| compound | space group | system | theory | average volume per atom [Å³ per atom] | experimental value |
|---|---|---|---|---|---|
| SiSn | Fm-3m | - | GFN1-xTB (tight binding) | 19.6 | - |
| tetragonal Hf2SrBaO6 | P4/mmm | -2.4% [001] uniaxial strain | PET-OMAD-S (machine-learned potential) | 13.8 | - |
| hexagonal MoWSe4 | P-6m2 | +3.6% biaxial strain parallel to (0001) | r²SCAN+rVV10 | 21.9 | - |
| simple cubic silicon | - | - | r²SCAN+D4 | 15.9 | Si (Fd-3m): volume 20.02 Å³/atom (diffraction) |
| rhombohedral GaAlN2 | R-3m | - | PBE | 9.1 | - |
| trigonal NbWTa4C6 | P3m1 | - | PET-OMAD-S (machine-learned potential) | 10.8 | - |
| D03 GaFe3 | - | - | RPBE | 12.5 | GaFe3 (Pm-3m): volume 12.45 Å³/atom (diffraction) |
| NbMoAs4 | Cm | +2.4% uniaxial strain along [010] | PET-MAD-S 1.6 (machine-learned potential) | 18.0 | - |
| monoclinic Hg4SSeTe2 | Pm | under 1.5 GPa | PBE | 31.5 | - |
| orthorhombic PtReS2Te2 | Imm2 | - | PET-OMat-S (machine-learned potential) | 24.4 | - |
| B2 RuTi | - | - | MACE-MPA-0 (machine-learned potential) | 14.6 | volume 14.42 Å³/atom (diffraction) |
| hexagonal zirconium carbide (ZrC) | P63/mmc | under 10 GPa | PET-MAD-S 1.6 (machine-learned potential) | 12.5 | ZrC (Fm-3m) at ambient pressure: volume 12.98 Å³/atom (298 K, diffraction) |